* sinoite (Si2N2O), +2% uniaxial strain along [100], other dimensions held: DFT (PBE) mean distance to the nearest neighbour 1.686 Å, shortest distance from Si to its first shell of neighbours 1.651 Å, longest distance from Si to its first shell of neighbours 1.749 Å
* zinc-blende ZnSe (No. 216), +2% biaxial strain in the (111) plane: PET-OMat-S (machine-learned potential) energy relative to the unstrained cell 6.838 meV/atom, mean in-plane stress, positive in tension 2.245 GPa
* ordered Mo0.5W0.5Se2 (No. 187): DFT (r2SCAN) calculated band gap 0.90 eV [experimental value: Mo0.5W0.5Se2 (monolayer, P63/mmc): optical gap = 1.65 eV (monolayer, 12 K, photoluminescence)]
* Ba2TiSnO6 (No. 123), -2% biaxial strain in the (110) plane: DFT-LDA mean in-plane stress, positive in tension -8.078 GPa
* rock-salt BaSe: PET-OMat-S+D3(BJ) (machine-learned potential) volume 36.1 Å³ per atom [experimental value: volume = 35.94 Å³/atom (diffraction)]
* Co3Ni4Cu3 (No. 156), -1% biaxial strain in the (0001) plane: EAM (force field) volume 11.2 Å³ per atom
* WS2 (No. 194), +3% biaxial strain in the (0001) plane: PBE+D3(BJ) static dielectric constant 12.1
* CsCdAs3O6 (R3): DFT (PBEsol) (remark: doubtful) hole mass (harmonic mean over directions) 1.080 m_e
* tetragonal CuMnAs (No. 129): DFT (PBE) volume 14.5 Å³ per atom
* Zn3SSeTe (P3m1), +1.5% biaxial strain in the (0001) plane: DFT (PBE) lattice constant a 4.158 Å, lattice constant c 9.952 Å, density 4.844 g/cm³, mean distance to the nearest neighbour 2.467 Å, shortest distance from Zn to its first shell of neighbours 2.350 Å, longest distance from Zn to its first shell of neighbours 2.662 Å
* ordered CdSe0.25Te0.75 (No. 156): DFT (r2SCAN) lowest optical phonon at the zone centre (negative if imaginary) 24.23 cm⁻¹
* HfSiC2 (No. 186), +0.8% biaxial strain in the (0001) plane: PET-MAD-S 1.6 (machine-learned potential) volume 13.3 Å³ per atom
* BaAu2ZrSe4 (No. 44): DFT (PBE) volume 31.8 Å³ per atom
* SnSe2, 2D sheet, -1.2% biaxial strain in its plane: DFT (PBE) electron affinity 5.20 eV
* Pt5CoSi2Ge (No. 6), -1% biaxial strain in the (001) plane: MACE-MPA-0 (machine-learned potential) volume 14.4 Å³ per atom
* NaBiO3 (No. 161), started as R3c: LAK calculated smallest direct gap 0.815 eV